Calculated properties

When Zr₂PtS₄Se₂ [P3m1, #156] is calculated with rVV10, the volume is 22.8 Å^3/atom.
We ran PET-OMAD-S (machine-learned potential) on potassium copper sulfide (KCuS) [Pnma, #62] and found that its Voigt–Reuss–Hill shear modulus is 5.38 GPa, its E_Hill is 14.68 GPa, its ν_VRH is 0.364, its longitudinal sound speed in the polycrystalline material is 3.111 km s⁻¹, its polycrystalline transverse sound velocity is 1.440 km s⁻¹ and its θ_D from elastic constants is 157.7 K.
We ran MACE-MPA-0 (machine-learned potential) on NbAgNi4 [F-43m] and found that its ν_VRH is 0.308, its longitudinal sound speed in the polycrystalline material is 5.955 km s⁻¹, its polycrystalline transverse sound velocity is 3.139 km s⁻¹ and its θ_D from elastic constants is 445.0 K.
When Na₂HgSiS₂Se₂ [C2, #5] is calculated with DFT-r2SCAN, the volume is 24.1 Å^3/atom.
We ran DFT-r2SCAN on Sn₇S₃Se₄ [R3m, #160] and found that its ΔH_f is -0.41 eV per atom.
When Au [I4/mmm] is calculated with optB88-vdW, the DOS within ~0.4 eV of E_F is 0.286 states/eV per atom, the isotropically averaged Drude plasma energy is 8.890 eV and the ⟨ρλ⟩ (orientational average) is 8.623 10⁻¹⁶ Ω m². Measurements on Au (phase not stated) find a plasma energy of 9.03 eV (Drude parameter).
We ran DFT-HSE06 on the Au-In compound Au₂In [Cmcm, #63] (remark: without LO-TO splitting) and found that its ω_max(Γ) is 139 1/cm.
We ran DFT (LDA) on ZrSiN2O [Cc] and found that its effective mass of electrons is 2.28 m0.
When PoTeSe₄ [C2, #5] is calculated with rVV10, the effective mass of electrons is 0.08 m0.
We ran AM05 on ruthenium nickel germanide (RuNi₂Ge₃) [P4/mmm, #123] and found that its DOS within ~0.2 eV of E_F is 0.321 states/eV per atom.
We ran DFT-HSE06 on Ti₂S₂SeTe [P3m1, #156] and found that its calculated electronic band gap is 0.00 eV.
When Bi₂Ge₂O₇ [C2/m, #12] (at 12 GPa) is calculated with AM05, the ⟨ε_∞⟩ is 5.189 and the mean long-wavelength refractive index is 2.278.
We ran DFT-PBEsol on Ti₄CAs₂N [P3̄m1, #164] (on the lattice of Ti4CSb2N) and found that its DOS within ~0.2 eV of E_F is 0.595 states/eV per atom.
We ran DFT-r2SCAN on NiAs-type AlAs [P63/mmc] (-1% uniaxial strain along [0001]) and found that its DOS within ~0.2 eV of E_F is 0.135 states/eV per atom, its elastic strain energy is 0.766 meV per atom and its σ_uniaxial (tensile > 0) is -1.581 GPa.
We ran r²SCAN+rVV10 on L12 VPd₃ and found that its DOS within ~0.4 eV of E_F is 0.944 states/eV per atom, its spin polarisation near the Fermi level is 62.21 % and its largest atomic spin magnetic moment is 1.627 μ_B.
When Sr2SnI6 [C2/m] is calculated with rVV10 (remark: without LO-TO splitting), the ω_max(Γ) is 142 1/cm.
When Ti₄S₃O₃ [C2, #5] is calculated with DFT (LDA), the DOS within ~0.2 eV of E_F is 0.722 states/eV per atom and the largest atomic spin magnetic moment is 0.000 μ_B.
When the Ti-Nb-Al compound Ti₂NbAl₂ [Amm2, #38] is calculated with optB88-vdW (remark: doubtful: it includes the strain energy of another functional's geometry), the ΔH_f is -0.24 eV per atom.
We ran RPA@r²SCAN on BaVPO₆ [P312, #149] and found that its ΔH_f is -2.51 eV per atom.
When cubic MgZrF₆ is calculated with RS-DDH+SOC, the calculated electronic band gap is 12.58 eV.
We ran DFT-PBEsol on lanthanum yttrium thallium selenide (LaY₂Tl₃Se₆) [C2/m, #12] and found that its ΔH_f is -1.38 eV per atom.
We ran DFT-PBEsol on t-HfO₂ and found that its volume is 11.0 Å^3/atom. In the lab, HfO2 (P21/c) shows a volume of 11.53 Å³/atom (diffraction).
When zinc hafnium tin oxide (Zn₄HfSn₃O₁₂) [P1̄, #2] is calculated with DFT-r2SCAN, the mass density is 7.412 g/cm^3, the average nearest-neighbour interatomic distance is 2.016 Å, the lattice parameter a is 5.298 Å, the unit cell dimension b is 5.344 Å, the c is 7.818 Å and the average distance from Hf to its 6 nearest neighbors is 2.085 Å.
When the Mg-Ti-Cu-Zn compound MgTiCuZn [F4̄3m, #216] is calculated with DFT-PBEsol, the minimum optical phonon frequency ω_min at the Γ point (imaginary modes negative) is 128.5 1/cm.